Simulation summary

HSE06@PBE predicts that rhombohedral MgZnSe₂ in R3m, #160 (P = 6 GPa) has a calculated lowest direct band-gap energy E_dir of 3.032 eV. DFT-HSE06 gives a two-dimensional structure of W₃S₅Te a calculated lowest direct band-gap energy E_dir of 2.415 eV. Measurements on Al0.5In0.5P (alloy, F-43m) find a smallest direct gap of 2.61 eV (film, 6e+17 carriers per cm³, p-type cladding layer in laser structure, photoreflectance). DFT-r2SCAN gives tetragonal InAlP₂ in P4̄m2, #115 a calculated lowest direct band-gap energy E_dir of 2.070 eV. In the lab, CsGeI3 (R3m) shows a band gap of 1.6 eV. HSE06@PBE predicts that cubic CsGeI₃ has a calculated lowest direct band-gap energy E_dir of 0.918 eV. Experiment gives unstrained BaTiO3 (tetragonal, P4mm) a smallest direct gap of 3.13 eV (single crystal, 298 K, from k^2 extrapolation, optical absorption edge). DFT-HSE06 predicts that orthorhombic BaTiO₃ in Amm2, #38 ((010) biaxial strain, ε_∥ = +2%, ε_⊥ = 0) has a calculated lowest direct band-gap energy E_dir of 4.150 eV. DFT-HSE06 predicts that trigonal HgZnSe₂ in P3̄m1, #164 has a calculated lowest direct band-gap energy E_dir of 1.213 eV. DFT-r2SCAN gives orthorhombic BaPbTi₂O₆ in Pmm2, #25 (with the lattice vectors of BaPbZr₂O₆) a calculated lowest direct band-gap energy E_dir of 2.251 eV. revPBE+D3(BJ) predicts that trigonal InGa₃Te₂Se₂ in P3m1, #156 (remark: doubtful: the gap is so narrow that the bands may be crossed or inverted) has a calculated lowest direct band-gap energy E_dir of 0.060 eV. Experiment gives SrTiO3 (cubic perovskite) a smallest direct gap of 3.75 eV (298 K, Gamma-Gamma). mBJ predicts that orthorhombic SrTiO₃ in Amm2, #38 has a calculated lowest direct band-gap energy E_dir of 3.397 eV. HSE06@PBE gives tetragonal KBiF₆ in P4₂/mcm, #132 (P = 2 GPa) a calculated lowest direct band-gap energy E_dir of 5.249 eV. GLLB-SC gives orthorhombic Na₄Au₂SbAs in Amm2, #38 a calculated lowest direct band-gap energy E_dir of 1.343 eV. DFT-r2SCAN predicts that orthorhombic KLiPdBr₄ in Pmmm, #47 has a calculated lowest direct band-gap energy E_dir of 1.184 eV. PBEsol0 gives tetragonal YAlN₂ in P4/mmm, #123 a calculated lowest direct band-gap energy E_dir of 2.212 eV. DFT-PBEsol gives monoclinic CdZn₂O₃ in Cm, #8 a calculated lowest direct band-gap energy E_dir of 0.178 eV. In the lab, ZnTe (P63mc) shows a band gap of 2.3 eV (nanostructure, micro-photoluminescence of single nanowires at room temperature). HSE06@PBE predicts that wurtzite ZnTe in P63mc (-3% uniaxial strain along [0001], other dimensions held) has a calculated lowest direct band-gap energy E_dir of 2.095 eV. Experiment gives unstrained TaNO (C2/m) a smallest direct gap of 2.59 eV (powder, optical). DFT-PBEsol predicts that gamma-TaNO (+2.25% axial strain along [010] at fixed cross-section) has a calculated lowest direct band-gap energy E_dir of 2.322 eV. HSE06@PBE predicts that Na5Sb5P6H2 in Cm has a calculated lowest direct band-gap energy E_dir of 1.211 eV. When GaAs (F-43m) is measured, the band gap is 1.35 eV (cubic). PBE0@PBE predicts that ZB GaAs has a calculated lowest direct band-gap energy E_dir of 1.514 eV. DFT-PBE gives monoclinic Pt₄S₃Se₄Te in Pm, #6 (+1% biaxial strain parallel to (001)) a calculated lowest direct band-gap energy E_dir of 0.448 eV. Experiment gives unstrained AlAs (F-43m) a smallest direct gap of 2.9 eV (300 K). GW (G0W0@PBE) predicts that cubic AlAs in F4̄3m, #216 (with the lattice vectors of AlP) has a calculated lowest direct band-gap energy E_dir of 3.802 eV. DFT-PBE gives rhombohedral MoSTe in R3m, #160 a calculated lowest direct band-gap energy E_dir of 1.514 eV. PW91 predicts that tetragonal In₃GaSe₄ in I4̄2m, #121 (with the lattice vectors of In₃GaTe₄) (remark: doubtful: the gap is so narrow that the bands may be crossed or inverted) has a calculated lowest direct band-gap energy E_dir of 0.143 eV. DFT (LDA) gives cubic K₃PCl₆ in Fm3̄m, #225 a calculated lowest direct band-gap energy E_dir of 2.875 eV. WC predicts that Hf3Zr2O10 in R-3m (at 16 GPa) has a calculated lowest direct band-gap energy E_dir of 3.782 eV. Measurements on La2O3 (C-form, Ia-3) find an optical gap of 5.6 eV (film, onset of strong absorption, UV absorption edge). HSE06@PBE predicts that hexagonal La₂O₃ (-3% biaxial strain parallel to (0001)) has a calculated lowest direct band-gap energy E_dir of 5.810 eV. Measurements on GaN (2H, P63mc) find a band gap of 3.44 eV (direct). DFT (LDA) predicts that rock-salt GaN in Fm3̄m, #225 has a calculated lowest direct band-gap energy E_dir of 2.938 eV. GW (G0W0@PBE) gives trigonal MgBrI in P3m1, #156 (under uniaxial strain of -0.8% in the [112̄0] direction) a calculated lowest direct band-gap energy E_dir of 4.824 eV. Experiment gives NaSbO3 (ilmenite, R-3) a band gap of 3.6 eV. vdW-DF2 predicts that tetragonal NaSbO₃ in P4/mbm, #127 has a calculated lowest direct band-gap energy E_dir of 1.522 eV. DFT-r2SCAN predicts that orthorhombic BaO₂ in Pnma, #62 (P = 3 GPa) has a calculated lowest direct band-gap energy E_dir of 4.169 eV. DFT-PBE gives tetragonal In₃Al₂Sb₅ in I4̄m2, #119 (with the lattice vectors of Ga₃Al₂Sb₅) a calculated lowest direct band-gap energy E_dir of 0.825 eV. HSE06+D4 predicts that InAlMgO4 in R3m (+4.5% shear strain between [11-20] and [0001]) has a calculated lowest direct band-gap energy E_dir of 4.219 eV. rev-vdW-DF2 gives monoclinic Pb₇GeO₈ in Cm, #8 ((001) biaxial strain, ε_∥ = +2%, ε_⊥ = 0) a calculated lowest direct band-gap energy E_dir of 1.233 eV.